Calculated properties

## VTe2, sheet, two layers, parallel, Te over a deeper Te
DFT-LDA results
remark: doubtful
WF: 4.92 eV

## tetragonal barium peroxide (space group I4/mmm, No. 139)
HSE06@PBE results
calculated bandgap: 3.89 eV

## Ag2CuIn (space group Pmm2)
MACE-MPA-0 (machine-learned potential) results
E_form: 0.07 eV atom⁻¹

## tetragonal SrEuSi₄ (space group I4̄m2, No. 119)
r2SCAN meta-GGA results
magnetic moment: 1.14 Bohr magnetons per atom

## tetragonal Sn₂GeSiO₈ (space group I4̄, No. 82)
GGA-PBEsol results
CBM effective mass: 0.21 m₀

## MoSTe, atomically thin sheet, 2L, θ = 180°, S atop Te
optB88-vdW results
bilayer E_bind per unit area: 0.346 J/m2

## tetragonal B₂TaNbO₈ (space group I4̄m2, No. 119), 1:1 superlattice
GGA-PBEsol results
volume: 8.8 Å^3/atom

## tetragonal BaPbHfSnO₆ (space group P4mm, No. 99), 1:1 superlattice
vdW-DF-cx results
remark: doubtful
hole effective mass (harmonic mean over directions): 1.681 m₀

## MoTe2, sheet, two layers, turned 180°, Te over Mo
rev-vdW-DF2 results
calculated bandgap: 0.95 eV

## tetragonal SnPb (space group P4/mmm, No. 123), 1:1 superlattice
GGA-PBE results
remark: doubtful: the k-mesh, or the interpolation on it, may be too coarse
density of states within about 0.4 eV of the Fermi energy: 0.500 states/eV per atom

## rhombohedral TaWN (space group R3̄m, No. 166), 2:2 superlattice
PET-OMat-S (machine-learned potential) results
E_form: -0.43 eV atom⁻¹

## hexagonal zirconium monocarbide (space group P6₃mc, No. 186)
MACE-MPA-0 (machine-learned potential) results
volume: 15.3 Å^3/atom
experiment: ZrC (Fm-3m): volume = 12.98 Å³/atom (298 K, diffraction)

## hcp zirconium
GGA-PBEsol results
density of states within about 0.4 eV of the Fermi energy: 1.136 states/eV per atom

## In2Al2PNSb2 (space group P3m1), 1 + 1 superlattice
SevenNet-0 (machine-learned potential) results
bulk elastic modulus: 51 GPa

## VPO₃, atomically thin sheet, bilayer, 0° twist, O over deeper-lying O
r2SCAN+rVV10 results
remark: doubtful: the cells may be in different spin or electronic states, so their differences needn't come from the stated change
magnetic moment: 0.60 Bohr magnetons per atom

## vanadium disulfide, atomically thin sheet, two monolayers in the same orientation, sulfur above vanadium
PBE+D3(BJ) results
unit-cell edge length a: 3.129 Å
mean nearest-neighbour (NN) spacing: 2.333 Å
vertical distance between the top and bottom atoms: 8.817 Å
centre-to-centre interlayer spacing: 5.854 Å